Simulation summary

PBEsol predicts that In3AlN4 (C2/m) (under uniaxial strain of -1% in the [001] direction) has an average volume per atom of 11.5 A^3/atom. PBE predicts that CsBe2BO3F2 (R32) has a calculated minimum direct band gap of 5.931 eV. As measured, it has an optical gap of 8.23 eV (UV absorption edge). PET-MAD-S 1.6 (machine-learned potential) predicts that CdSiMoO6 (P312) has a G_VRH of 55.75 GPa, a VRH Young's modulus of 148.6 GPa, a C11 of 321.0 GPa, a C12 of 170.6 GPa, a C13 of 79.70 GPa and a C33 of 158.6 GPa. r2SCAN gives IrAl2 (I4/mmm) an electronic density of states near the Fermi level (within about 0.2 eV) of 0.312 states/eV per atom and an average Fermi velocity of 5.701 10⁵ m/s. PBE gives HfZrC2O8 (I-4m2) an electron band mass of 1.70 mₑ. LAK predicts that MgPd3 (Cmmm) (remark: doubtful: the average over energy may be far from the value at the Fermi level itself, and can even change the other way) has an electronic density of states near the Fermi level (within about 0.2 eV) of 0.567 states/eV per atom and an average Fermi velocity of 4.765 10⁵ m/s. PBE0@PBE predicts that Hg2ZnTe3 (C2) (+1% equibiaxial strain in (100)) has a calculated minimum direct band gap of 1.822 eV. PET-OMAD-S (machine-learned potential) predicts that TiWO5 (I4mm) has an average volume per atom of 17.4 A^3/atom. PBEsol gives defect chalcopyrite zinc thiogallate (under uniaxial strain of +1% in the [100] direction) an average volume per atom of 20.4 A^3/atom. HSE06 gives TiHfO4 (Cmmm) a calculated minimum direct band gap of 3.883 eV. r2SCAN gives GaAl2As2Sb (P3m1) a lowest zone-centre optic mode frequency (negative when imaginary) of 55.59 1/cm. PET-OMAD-S (machine-learned potential) predicts that hexagonal InGaO3 (-2% equibiaxial strain in (0001)) has a strain energy per atom of 9.550 meV per atom and a ⟨σ∥⟩ (tension positive) of -6.870 GPa. LDA predicts that CuPt-ordered InGaSb2 (R3m) (under uniaxial strain of +2% in the [0001] direction) has a calculated VBM–CBM gap of 0.00 eV. In experiments on unstrained Ga0.5In0.5Sb (alloy, F-43m), the band gap is 0.43 eV. MACE-MPA-0+D3(BJ) (machine-learned potential) predicts that ZnSnPAs (I2_12_12_1) has a bulk elastic modulus of 74 GPa. PBEsol+SOC predicts that InAl3Sb4 (R3m) has a calculated minimum direct band gap of 0.307 eV. PBE gives ZrWN (P3m1) (at the lattice parameters of ZrWC) a ρ0λ within the basal plane of 12.31 10⁻¹⁶ Ω m² and a bulk resistivity × MFP, c direction of 10.79 10⁻¹⁶ Ω m². TPSS gives ReCoSi2 (P21) an electronic density of states near the Fermi level (within about 0.2 eV) of 0.407 states/eV per atom. HSE06 predicts that Sn3SiC4 (P-43m) has a calculated VBM–CBM gap of 2.41 eV. PBEsol gives Sc3In2Al3N8 (C2/m) (strained +3.38% in shear between [100] and [010]) a calculated minimum direct band gap of 1.494 eV. PBE predicts that ScSnSe2I (I-4m2) (under uniaxial strain of +3% in the [001] direction) has a mean strain normal to the load axis of -0.840 %. mBJ gives Zr3SiO8 (P2/m) a calculated VBM–CBM gap of 3.78 eV. PET-OMAD-S (machine-learned potential) gives HgZnSiS4 (I-4) a lowest zone-centre optic mode frequency (negative when imaginary) of 54.43 1/cm. r2SCAN predicts that TiW (Pm-3m) (under uniaxial strain of -2.4% in the [111] direction) has an electronic density of states near the Fermi level (within about 0.2 eV) of 1.594 states/eV per atom, an average Fermi velocity of 4.612 10⁵ m/s, a strain energy per atom of 4.563 meV per atom and an axial stress under uniaxial loading (tensile positive) of -3.210 GPa. HSE06@PBE gives Al2AsSb (R3m) (+0.8% equibiaxial strain in (10-10)) a calculated minimum direct band gap of 0.881 eV. PBE predicts that Li2TaSbO6 (R3) has a directionally averaged hole effective mass (harmonic mean) of 2.170 mₑ, a G_VRH of 102.1 GPa, a VRH Young's modulus of 245.7 GPa, a C11 of 254.4 GPa and a C12 of 47.30 GPa. PBEsol gives KO3Cl phase II an average volume per atom of 16.5 A^3/atom. As measured, KO3Cl (P21/m) has a volume of 17.05 Å³/atom (diffraction). PBEsol+D3 predicts that Al3P2As (Imm2) has an average volume per atom of 21.2 A^3/atom. LDA predicts that Ga4Cl7 (R-3m) has an electron band mass of 0.70 mₑ. PBE gives GaAl2P3 (Cmc2_1) (Cmc21 ordering, 44% unlike pairs) a ΔHf of -0.56 eV per atom. PBEsol predicts that Ga2AlInAsP3 (Cm) has an average nearest-neighbor distance at the 4-coordinate P site of 2.408 Å. MACE-MPA-0 (machine-learned potential) gives Zn3PbTe4 (P6_3mc) a ΔHf of -0.38 eV per atom. SevenNet-l3i5 (machine-learned potential) predicts that PtNiSi2 (Pmn2_1) (biaxially strained by +1.6% in the (100) plane, cell otherwise fixed) has a strain energy per atom of 7.138 meV per atom and a ⟨σ∥⟩ (tension positive) of 5.038 GPa.